| Compound | Space group | Case | Functional | Remark | Result | experimental value |
|---|---|---|---|---|---|---|
| NbSi$_{2}$C$_{3}$ | No. 119 | -1% [001] uniaxial strain | r²SCAN | - | atomic volume 12 Å^3/atom | - |
| IrCo$_{2}$ | No. 164 | +2.4% [0001] uniaxial strain | GGA-PBEsol | not the ground state | density of states within about 0.2 eV of the Fermi energy 1.312 states/eV per atom; ⟨v$_{F}$⟩ 3.082 10⁵ m/s; spin polarization ratio near the Fermi energy -21.74 %; highest spin moment of any atom 1.677 Bohr magnetons; strain energy E$_{s}$ 8.383 meV atom⁻¹; applied uniaxial stress (σ > 0 for tension) 9.353 GPa | - |
| Au$_{3}$Li | No. 221 | - | r²SCAN | doubtful | density of states within about 0.2 eV of the Fermi energy 0.259 states/eV per atom | - |
| Heusler Ni$_{2}$CuSn | - | +1.2% [111] uniaxial strain | GGA-PBE | - | density of states within about 0.2 eV of the Fermi energy 0.566 states/eV per atom; ⟨v$_{F}$⟩ 6.010 10⁵ m/s; strain energy E$_{s}$ 1.179 meV atom⁻¹; applied uniaxial stress (σ > 0 for tension) 2.379 GPa | - |
| AuCo4GaS8 | F-43m | at 2 GPa | GGA-PBE | - | atomic volume 16 Å^3/atom | - |
| Bi$_{2}$Ru$_{2}$O$_{7}$ | No. 227 | -1.5% (110) biaxial strain | r²SCAN | - | strain energy E$_{s}$ 6.890 meV atom⁻¹; average in-plane stress (tensile positive) -5.756 GPa | - |
| MgZnS$_{2}$ | No. 115 | - | GGA-PBEsol | - | atomic volume 21 Å^3/atom | - |
| WTaIrPt | No. 25 | under 4 GPa pressure | GGA-PBEsol | - | atomic volume 15 Å^3/atom | - |
| CdPbS$_{2}$ | No. 123 | under 2 GPa pressure | GGA-PBEsol | - | density of states within about 0.2 eV of the Fermi energy 0.139 states/eV per atom | - |
| CrFeCu$_{4}$Ge$_{2}$ | No. 166 | - | GGA-PBEsol | - | net spin moment 0.8 μ_B/atom | - |
| Al$_{2}$NP | No. 156 | +2% biaxial (0001) strain at constant perpendicular cell length | GGA-PBEsol | - | mean nearest-neighbor separation 2.044 Å; shortest P–X distance (X in the first shell) 2.271 Å; longest P bond length in the first coordination shell 2.380 Å | - |
| Pb$_{2}$SnTi$_{3}$O$_{9}$ | No. 164 | - | r²SCAN+rVV10 | doubtful | conduction-band effective mass 0.70 m_0 | - |
| ScAlSiO | R-3m | - | GGA-PBEsol | - | atomic volume 16 Å^3/atom | - |
| K2AuGaH6 | Fm-3m | at 3 GPa | GGA-PBE | - | density of states within about 0.2 eV of the Fermi energy 0.126 states/eV per atom | - |
| Sb$_{2}$S$_{3}$ | - | isolated sheet | GGA-PBEsol | - | valence band maximum below the vacuum level 5.4 eV | - |
| FeCo2Pd | Pmmm | - | EAM (force field) | - | atomic volume 12 Å^3/atom | - |
| β-GeTe | - | - | GGA-PBE | - | Hill shear modulus 41.78 GPa; E$_{VRH}$ 97.81 GPa; C11 149.6 GPa; C12 -0.58 GPa; C44 27.60 GPa | GeTe (R3m): shear modulus 20 GPa (resonant ultrasound spectroscopy at room temperature), Young's modulus 50.9 GPa (resonant ultrasound spectroscopy at room temperature) |
| FeB | No. 62 | -4.5% [100] uniaxial strain | MS2 | - | density of states within about 0.2 eV of the Fermi energy 0.478 states/eV per atom; spin polarization ratio near the Fermi energy -64.80 %; highest spin moment of any atom 1.142 Bohr magnetons | unstrained FeB (Pnma): ordered moment 1.1 μB (for Fe, 4 K, magnetisation) |
| W$_{3}$S$_{4}$Se$_{2}$ | - | isolated sheet, -1.2% in-plane biaxial strain | HSE06@PBE | - | calculated E$_{g}$ 2.4 eV | - |
| SnSi5C6 | Cm | -0.75% uniaxial strain along [001] | GFN1-xTB (tight binding) | - | atomic volume 12 Å^3/atom | - |
| SnSSe | - | sheet | HSE06@PBE | - | calculated E$_{g}$ 0.8 eV | - |
| AsSbSe2Te | R3m | - | MACE-MPA-0+D3(BJ) (machine-learned potential) | - | Hill shear modulus 17.41 GPa; E$_{VRH}$ 45.91 GPa; C11 76.71 GPa; C12 32.00 GPa; C13 33.26 GPa; C33 44.14 GPa | - |
| AuCu | No. 221 | - | PBE+D3(BJ) | doubtful: it includes the strain energy of another functional's geometry | structural energy difference relative to the P$\bar{6}$m2 form -85.27 meV atom⁻¹ | - |
| B2 RuAl | No. 221 | -1.2% (001) biaxial strain | r²SCAN | without LO-TO splitting | maximum zone-center phonon frequency (no LO-TO splitting) 336 cm⁻¹ | - |
| InGaAl2O6 | R3, #146 | [1-100] axis strained uniaxially by +3% | HSE06@PBE | - | calculated E$_{g}$ 4.5 eV | - |
| Ge$_{9}$Si | No. 119 | +0.75% [100]/[001] shear strain | GGA-PBEsol | - | strain energy E$_{s}$ 0.244 meV atom⁻¹; shearing stress (τ) 0.465 GPa | - |
| MgCrZn$_{4}$ | No. 186 | - | GGA-PBE | - | highest spin moment of any atom 3.530 Bohr magnetons | - |
| GaAlN$_{2}$ | No. 156 | P3m1 ordering, 33% unlike pairs | GW (G0W0@PBE) | - | calculated E$_{g}$ 3.9 eV | - |
| Ca$_{3}$ZnO$_{4}$ | No. 187 | - | MACE-MPA-0 (machine-learned potential) | - | min. optical phonon freq. at Γ (imag. as negative) 93.90 cm⁻¹ | - |
| PbZnH$_{4}$ | No. 123 | - | GGA-PBEsol | doubtful: it relaxed to a cell whose proportions differ from the given one's by over 8%; without LO-TO splitting | maximum zone-center phonon frequency (no LO-TO splitting) 852 cm⁻¹ | - |
| Ti$_{2}$N$_{2}$O | No. 36 | +0.5% [100] uniaxial strain | PET-OMAD-S (machine-learned potential) | - | atomic volume 16 Å^3/atom | - |
| CsCdP$_{3}$O$_{6}$ | No. 146 | - | GGA-PBEsol | - | atomic volume 17 Å^3/atom | - |